First-principles data

[DFT (r2SCAN)] ScHf5 (P-62m), niobium atom occupying a scandium lattice site (NbSc), substituted fraction x = 1/6: density of states N(E) averaged over approximately EF ± 0.4 eV = 0.749 states/eV per atom
[DFT (PBEsol)] ordered GaP0.5Sb0.5, slab cut parallel to the (11-20) plane, ca. 8 Å thick, outermost antimony exchanged for bismuth: E_vac − E_VBM = 4.60 eV
[DFT (r2SCAN)] HfSn2Te5Se, 2D form: density of states N(E) averaged over approximately EF ± 0.4 eV = 0.309 states/eV per atom
[HSE06@PBE] Cd2PI (11-20) surface (P3m1), 8.7 Å slab: calculated Eg (direct) = 2.107 eV
[DFT (PBEsol)] Al5PSbAs3 (Cm): electron effective mass m* = 0.32 mₑ
[PET-MAD-S 1.6 (machine-learned potential)] BAlN2 (100) surface (Pmn2_1), 4.2 Å slab: surface energy per unit area = 1.47 J m⁻²
[hybrid DFT (HSE06)] ordered AlP0.5Sb0.5 (11-20) surface (R3m), 10.3 Å slab: E_vac − E_VBM = 5.36 eV
[HSEsol] B1 MgTe (001) surface, 11.9 Å slab: E_vac − E_VBM = 5.54 eV
[DFT (PBE)] Ge5Si (Imm2), (010) surface, 6.1 Å film, hydrogen-capped: film thickness t between the outermost non-hydrogen atom centers = 3.935 angstrom, shortest distance between non-H atoms = 2.414 angstrom
[rev-vdW-DF2] ordered W0.5Mo0.5Se0.5Te1.5 (P3m1), phosphorus atom occupying a selenium lattice site (PSe), substituted fraction x = 1/4: lattice constant a = 3.481 angstrom, lattice parameter c = 13.64 angstrom, doped-site bond distance d_avg, averaged over the 3 nearest neighbours = 2.429 angstrom, volume change per atom = -0.992 %
[MACE-MPA-0 (machine-learned potential)] Ba2PbHfO6 (Fm-3m): formation energy from the elements = -2.69 eV atom⁻¹
[DFT (PBEsol)] ordered Mg0.25Zn0.75O (Cm), neutral zinc-site vacancy (VZn) (site 1 of 3), 32-atom simulation cell, -2.4% equibiaxial strain parallel to (11-20): average outward breathing displacement of the defect's nearest neighbours = 0.206 angstrom, largest displacement magnitude among host-lattice atoms = 0.489 angstrom
[DFT (PBEsol)] ordered Ge0.8Si0.2 (R-3m): calculated largest energy gap near the Fermi level = 0.289 eV, calculated energy gap between occupied and unoccupied states = 0.289 eV; vs measured: Ge0.8Si0.2 (diamond, random alloy, Fd-3m): band gap = 0.85 eV (300 K)
[SevenNet-l3i5 (machine-learned potential)] PtPdSi2 (Pmn21), neutral Si vacancy (site 2 of 2), 32-atom cell, from the pure elements: formation energy = 0.71 eV
[DFT (PBE)] ZrO2 (C2/m), Y substituting for Zr (site 2 of 2), 25% Y: lattice constant a = 13.63 angstrom, unit-cell parameter b = 4.074 angstrom, lattice parameter c = 7.134 angstrom, doped-site bond distance d_avg, averaged over the 6 nearest neighbours = 2.279 angstrom, volume change per atom = 5.213 %
[DFT (r2SCAN)] CaMg2 (P63/mmc), (10-10) surface, 16.2 Å film: density of states N(E) averaged over approximately EF ± 0.2 eV = 0.689 states/eV per atom